Calculations on magnetite (ferrosoferric oxide) with PBE (remark: not the ground state) yield a cell volume per atom of 11.1 Å^3/atom. In experiments on Fe3O4 (Fd-3m), the volume is 10.57 Å³/atom (293 K, diffraction).
Calculations on indium sesquioxide (space group C2/m, No. 12) (-0.5% uniaxial deformation along [001]) with PET-MAD-S 1.6+D3(BJ) (machine-learned potential) yield a cell volume per atom of 13.0 Å^3/atom. Experimentally, unstrained In2O3 (R-3c) has a volume of 12.61 Å³/atom (diffraction).
Calculations on ZrTi₃O₈ (space group Pmmm, No. 47) with rigid-ion Morse (force field) yield a cell volume per atom of 11.1 Å^3/atom.
Calculations on SnSiGe₂ (space group R3m, No. 160) with PBEsol yield a cell volume per atom of 25.0 Å^3/atom.
Calculations on IrPtSi₂ (space group P2₁/m, No. 11) (+1.5% (001) biaxial strain) with PET-OMAD-S (machine-learned potential) yield a cell volume per atom of 14.7 Å^3/atom.
Calculations on PbFCl (space group P63/mmc) (+0.5% uniaxial strain along [0001]) with PET-MAD-S 1.6 (machine-learned potential) yield a cell volume per atom of 21.3 Å^3/atom. Measurements on unstrained PbFCl (P4/nmm) find a volume of 20.32 Å³/atom (diffraction).
Calculations on Na₂CuF₄ (space group P2₁/c, No. 14) with PBE+D3(BJ) yield a cell volume per atom of 12.4 Å^3/atom. In experiments on Na2CuF4 (P21/c), the volume is 12.26 Å³/atom (diffraction).
With PET-MAD-S 1.6 (machine-learned potential), we obtain for germanium-II a cell volume per atom of 18.7 Å^3/atom. When Ge (Fd-3m) is measured, the volume is 22.63 Å³/atom (diffraction).
Calculations on wurtzite cadmium(II) telluride (space group P6₃mc, No. 186) with WC yield a cell volume per atom of 33.8 Å^3/atom. When CdTe (F-43m) is measured, the volume is 34.01 Å³/atom (diffraction).
Calculations on Pt (space group Fm-3m) (at 10 GPa) with EAM (force field) yield a cell volume per atom of 14.6 Å^3/atom. In experiments on Pt (Fm-3m) at ambient pressure, the volume is 15.09 Å³/atom (diffraction).
Calculations on InBP2 (space group P3m1) with PBE yield a cell volume per atom of 18.4 Å^3/atom.
Calculations on SrHfSb₂Te₂ (space group P4mm, No. 99) with PBE yield a cell volume per atom of 28.9 Å^3/atom.
Calculations on Mg2SiO4 (space group Fd-3m) with PBEsol yield a cell volume per atom of 9.4 Å^3/atom. Experiment gives it a volume of 9.36 Å³/atom (diffraction).
With CHGNet 0.3.0 (machine-learned potential), we obtain for mercury(II) fluoride (space group Fm3̄m, No. 225) a cell volume per atom of 14.9 Å^3/atom. When it is measured, the volume is 14.17 Å³/atom (diffraction).
Calculations on In₂GaN₂As (space group Imm2, No. 44) with PBE+D3(BJ) yield a cell volume per atom of 17.9 Å^3/atom.
Calculations on Al₄SeS₃ (space group P3̄m1, No. 164) (P3̄m1 ordering, 0% unlike pairs) with RPBE+D3 yield a cell volume per atom of 22.8 Å^3/atom.
With PBEsol, we obtain for Al (space group Fm-3m) a cell volume per atom of 16.2 Å^3/atom. Experiment gives it a volume of 16.60 Å³/atom (diffraction).
With PBE, we obtain for Tb₄Mn₇Si₆ (space group Im3̄m, No. 229) a cell volume per atom of 16.7 Å^3/atom.
With LDA, we obtain for CrMn₂ScN (space group P4/mmm, No. 123) a cell volume per atom of 11.0 Å^3/atom.
Calculations on AlBN2 (space group P3m1) with AM05 yield a cell volume per atom of 8.2 Å^3/atom.
Calculations on Fe₄Co (space group R3̄m, No. 166) (-1.2% (0001) biaxial strain) with EAM (force field) yield a cell volume per atom of 11.4 Å^3/atom.
Calculations on layered Li₂MnO₃ (space group C2/m, No. 12) (-0.8% uniaxial deformation along [010]) with CHGNet 0.3.0 (machine-learned potential) yield a cell volume per atom of 8.6 Å^3/atom. As measured, unstrained Li2MnO3 (C2/m) has a volume of 8.32 Å³/atom (diffraction).
With CHGNet 0.3.0+D3(BJ) (machine-learned potential), we obtain for GaBNP (space group P6̄m2, No. 187) (+2.4% (0001) biaxial strain) a cell volume per atom of 15.2 Å^3/atom.
Calculations on V₂InC (space group P6₃/mmc, No. 194) with r2SCAN yield a cell volume per atom of 13.3 Å^3/atom.
Calculations on beta-zirconium with rSCAN yield a cell volume per atom of 22.8 Å^3/atom. Experiment gives it a volume of 23.72 Å³/atom (diffraction).
Calculations on Cd₆S₃Se₂Te (space group P2/m, No. 10) with PET-OMat-S (machine-learned potential) yield a cell volume per atom of 24.3 Å^3/atom.
With PBE+D3(BJ), we obtain for InGa₃Se₂S₂ (space group P3m1, No. 156) (external pressure of 1.5 GPa) a cell volume per atom of 23.2 Å^3/atom.
With PET-OMat-S (machine-learned potential), we obtain for Ir₂Al₉ (space group P2₁/c, No. 14) (-3.6% uniaxial deformation along [001]) a cell volume per atom of 16.1 Å^3/atom. In experiments on unstrained Ir2Al9 (P21/c), the volume is 16.23 Å³/atom (diffraction).
Calculations on InGaSSe (space group R3m) (+3% uniaxial strain along [11-20]) with MACE-MPA-0+D3(BJ) (machine-learned potential) yield a cell volume per atom of 26.5 Å^3/atom.
Calculations on Ga4C (space group P-43m) (at 2 GPa) with LDA yield a cell volume per atom of 14.7 Å^3/atom.
Calculations on NbMo₂ReS₈ (space group P6̄m2, No. 187) (+1.6% (0001) biaxial strain) with PBE+D3(BJ) yield a cell volume per atom of 18.1 Å^3/atom.
With GFN1-xTB (tight binding), we obtain for WSSe (space group P3m1, No. 156) a cell volume per atom of 17.8 Å^3/atom.